{"compound": "antifluorite beryllium carbide", "system": "structure relaxed at the r²SCAN level", "method": "RPA", "E_f [eV per atom]": -0.37, "measured": "formation enthalpy -28 kcal/mol (cubic)"}
{"compound": "chromium tetraphosphide (CrP₄)", "space_group": "#15", "method": "AM05", "calculated Eg [eV]": 0.00}
{"compound": "B2 YAg", "method": "PET-OMat (a learned potential that was trained on PBE), at its own relaxed structure and not DFT's", "average volume per atom [Å³ per atom]": 24.2, "measured": "volume 23.52 Å³/atom (diffraction)"}
{"compound": "Zr-Ag compound Zr₂Ag", "space_group": "#139", "method": "revTPSS", "average volume per atom [Å³ per atom]": 20.8, "measured": "volume 21.08 Å³/atom (diffraction)"}